First-principles data

compound, space group, system, functional, remark, result, lab value
HfTiPt2Se8, -, "Nb_Pt defect (site 1 of 2) in a sheet, on 1 of 4 sublattice sites", HSE06, -, electron affinity 4.61 eV, -
MnFeCo6Ga4, I4/mmm, -, PET-OMat-S (machine-learned potential), -, shear modulus (Hill average) 76.66 GPa; Young's modulus (Hill average) 199.6 GPa; highest zone-centre vibration of the computed cell 289.3 cm⁻¹; energy of mixing from FeCo3Ga2 and MnCo3Ga2 in the P4/mmm structure -2.694 meV/atom; Poisson's ratio (Hill average) 0.302; longitudinal speed of sound in a polycrystal 5.584 km/s, -
Hf4TiSSe9, Cm, -, rVV10, doubtful: the gap is so narrow that the bands may be crossed or inverted, computed band gap 0.13 eV, -
La2Pd2Cu, C2/m, "Zn_Cu defect, on 1 of 6 sublattice sites", HSE06, doubtful: it includes the strain energy of another functional's geometry, substitution energy -0.56 eV, -
CoNi3, R-3m, "(11-20) surface, 7.3 Å film", PBEsol, -, density of states within about 0.2 eV of the Fermi level 1.434 states/eV per atom; spin polarisation near the Fermi level -75.26 %; largest spin moment on one atom 1.944 μB, -
CsAu2F7, C2/c, "(001)-oriented surface, 12.6 Å thin film", r2SCAN, -, surface energy 0.11 J/m2, -
TiAl2, I41/amd, -, HSE06, -, density of states within about 0.4 eV of the Fermi level 0.324 states/eV per atom, -
Sc2TaBC, C2, -, r2SCAN, -, density of states within about 0.4 eV of the Fermi level 0.491 states/eV per atom; shear modulus (Hill average) 86.96 GPa; Young's modulus (Hill average) 211.4 GPa; energy of mixing from Sc2TaC2 and Sc2TaB2 in the C2/c structure -7.546 meV/atom; Poisson's ratio (Hill average) 0.216; longitudinal speed of sound in a polycrystal 6.162 km/s, -
AlB2-type MgB2, P6/mmm, "Zr substituting for Mg, 1 in 24", r2SCAN, -, lattice constant a 3.073 Å; lattice constant c 3.516 Å; mean distance from the doped site to its 12 nearest neighbours 2.503 Å; change in volume per atom 0.487 %, -
MgRhGa, P31m, -, r2SCAN, -, lattice constant a 6.531 Å; lattice constant c 3.936 Å, -
Hg6ZnSe3Te4, Cm, "Va_Te^0 defect (site 1 of 4), 42-site supercell, all Δμ = 0 relative to the elemental phases", PBEsol, -, defect formation energy 1.89 eV, -
TiPdNiAl, F-43m, "(110) surface, 10.6 Å film", PBEsol, -, surface energy 1.80 J/m2, -
Ba3HfTi2O9, P-3m1, -, PBEsol, -, lattice constant a 5.698 Å; lattice constant c 6.986 Å, -
Ti6Ga2C, Fm-3m, -, PBEsol, -, volume 14.8 Å³/atom, -
Hf2Ti2N3, P-1, "Va_N^0 defect (next to 3 Hf and 3 Ti), 35-site supercell, all Δμ = 0 relative to the elemental phases", r2SCAN, -, defect formation energy 3.94 eV, -
Ba3Sr3Au4Zn4As8, C2/m, -, PBEsol, -, mean distance from Ba to its 12 nearest neighbours 3.400 Å; mean distance from Sr to its 12 nearest neighbours 3.386 Å, -
Ta5Co, Cmmm, -, PBEsol, -, elastic Debye temperature 267.3 K, -
NbW4Mo, Amm2, "(010) surface, 6.3 Å film", PBEsol, "doubtful: the cells may differ in a second way, such as a distortion that only some of them made, so their differences needn't come from the stated change", surface energy 4.03 J/m2, -
Li2BaCd2Ge2, R-3m, -, PBEsol, -, density of states within about 0.2 eV of the Fermi level 0.263 states/eV per atom, -
SrAl, R-3m, "(11-20)-oriented surface, 11.2 Å thin film", r²SCAN+rVV10, -, density of states within about 0.2 eV of the Fermi level 0.823 states/eV per atom, -
CaCdPH, P63mc, "(11-20) surface, 8.4 Å film", HSE06, -, ionization energy 4.74 eV, -
delafossite AgInO2, R-3m, -, SevenNet-l3i5 (machine-learned potential), -, volume 15.5 Å³/atom, volume = 14.63 Å³/atom (diffraction)
Mg2AgInSe4, Cm, "(010)-oriented surface, 6.4 Å thin film", r2SCAN, -, ionization energy 5.37 eV, -
CsYMnBr6, P312, -, r²SCAN+rVV10, -, energy of formation -2.03 eV/atom, -